hexagonal GeSi<sub>2</sub>C<sub>3</sub> (#186) by SCAN => ΔH<sub>f</sub> -0.08 eV/atom
orthorhombic RuNiSi<sub>2</sub> (ruthenium nickel silicide) (#31) by PET-OMat-S (machine-learned potential) => ΔH<sub>f</sub> -0.55 eV/atom
monoclinic SnPbP<sub>2</sub> (tin lead phosphide) (#10), superlattice period 1 + 1 by MACE-MPA-0 (machine-learned potential) => ΔH<sub>f</sub> 0.04 eV/atom
orthorhombic SnPbCSi (#25), superlattice period 1 + 1 by GGA-PBEsol => ΔH<sub>f</sub> 0.88 eV/atom
orthorhombic CoCuGaAs (cobalt copper gallium arsenide) (#31) by r2SCAN meta-GGA (remark: doubtful: it includes the strain energy of another functional's geometry) => ΔH<sub>f</sub> -0.07 eV/atom
monoclinic MgCdZn<sub>2</sub>O<sub>4</sub> (magnesium cadmium zinc oxide) (#6), superlattice period 2 + 2 by SevenNet-l3i5 (machine-learned potential) => ΔH<sub>f</sub> -1.61 eV/atom
monoclinic Mn<sub>2</sub>Fe<sub>2</sub>Pt<sub>2</sub>CoNi (#6), superlattice period 1 + 1 by LAK (remark: doubtful: it includes the strain energy of another functional's geometry) => ΔH<sub>f</sub> -0.04 eV/atom
La4BiSbO4 (P4/nmm), 2 + 2 superlattice by r2SCAN meta-GGA => ΔH<sub>f</sub> -2.99 eV/atom
trigonal AlGaNAs (#156) by GGA-PBE => ΔH<sub>f</sub> -0.32 eV/atom
HfTiSe2TeS (P3m1), 1 + 1 superlattice by r2SCAN+D3(BJ) => ΔH<sub>f</sub> -1.40 eV/atom
WSTe, sheet by PET-OMAD-S+D3(BJ) (machine-learned potential) => ΔH<sub>f</sub> -0.28 eV/atom
tetragonal MnFeCo<sub>2</sub>Ni<sub>2</sub> intermetallic (#99), superlattice period 1 + 1 by PET-OMat-S (machine-learned potential) => ΔH<sub>f</sub> 0.02 eV/atom
BaAl2Ga2 (Cmm2), 2 + 2 superlattice by PET-OMAD-S (machine-learned potential) => ΔH<sub>f</sub> -0.35 eV/atom
monoclinic Cd<sub>4</sub>Zn<sub>2</sub>Se<sub>3</sub>S<sub>3</sub> (#6), superlattice period 1 + 1 by revPBE+D3(BJ) (remark: doubtful: it includes the strain energy of another functional's geometry) => ΔH<sub>f</sub> -0.61 eV/atom
monoclinic Fe<sub>2</sub>PdPtNi<sub>4</sub> intermetallic (#6), superlattice period 2 + 2 by GGA-PBEsol => ΔH<sub>f</sub> -0.09 eV/atom
In4AlGaSb6 (P3m1), 2 + 2 superlattice by revPBE (remark: doubtful: it includes the strain energy of another functional's geometry) => ΔH<sub>f</sub> -0.15 eV/atom
orthorhombic Hf<sub>3</sub>Ta<sub>3</sub>Ti<sub>2</sub> intermetallic (#51), superlattice period 2 + 2 by MACE-MPA-0 (machine-learned potential) => ΔH<sub>f</sub> 0.12 eV/atom
monoclinic PtAs<sub>2</sub> (platinum arsenide) (#15) by GGA-PBE (remark: doubtful: it includes the strain energy of another functional's geometry) => ΔH<sub>f</sub> -0.33 eV/atom [experiment: PtAs2 (Pa-3): formation enthalpy = -175.7 kJ/mol (powder, 298 K, torsion effusion decomposition pressures)]
tetragonal Hf<sub>2</sub>N (hafnium nitride) (#136) by GGA-PBEsol => ΔH<sub>f</sub> -1.39 eV/atom
tetragonal La<sub>2</sub>MnCoGe<sub>2</sub> (lanthanum manganese cobalt germanide) (#115) by GGA-PBE (remark: doubtful: it includes the strain energy of another functional's geometry) => ΔH<sub>f</sub> -0.51 eV/atom
cubic Ca<sub>3</sub>Pb intermetallic (#221) by PET-MAD-S 1.6 (machine-learned potential) => ΔH<sub>f</sub> -0.47 eV/atom
Janus SnSSe by r2SCAN+D3(BJ) => ΔH<sub>f</sub> -0.51 eV/atom
tetragonal In<sub>2</sub>GaAlSb<sub>2</sub>As<sub>2</sub> (#115), superlattice period 4 + 4 by MS2 (remark: doubtful: it includes the strain energy of another functional's geometry) => ΔH<sub>f</sub> -0.20 eV/atom
trigonal CdNiO<sub>2</sub> (cadmium nickel oxide) (#156) by GGA-PBE (remark: doubtful: it includes the strain energy of another functional's geometry) => ΔH<sub>f</sub> -0.62 eV/atom
rhombohedral InGaO<sub>3</sub> (indium gallium oxide) (#161) by GGA-PBEsol => ΔH<sub>f</sub> -1.79 eV/atom
Pd2CoNiSi4 (P21/m), 2 + 2 superlattice by GGA-PBEsol => ΔH<sub>f</sub> -0.54 eV/atom
CoNiSi4 (R-3m) by DFT-LDA (remark: doubtful: it includes the strain energy of another functional's geometry) => ΔH<sub>f</sub> -0.57 eV/atom
cubic K<sub>2</sub>TeCl<sub>6</sub> (#225) by DFT-LDA => ΔH<sub>f</sub> -1.46 eV/atom
orthorhombic WGaB (tungsten gallium boride) (#63) by GGA-PBE => ΔH<sub>f</sub> -0.13 eV/atom
monoclinic Co<sub>2</sub>AgCuSn<sub>4</sub> intermetallic (#10) by r2SCAN+rVV10 (remark: doubtful: it includes the strain energy of another functional's geometry) => ΔH<sub>f</sub> 0.08 eV/atom
CoTa2 (Fm-3m) by SevenNet-0 (machine-learned potential) => ΔH<sub>f</sub> 0.10 eV/atom
PdIr (P-6m2), 3 + 3 superlattice by GGA-PBE => ΔH<sub>f</sub> 0.08 eV/atom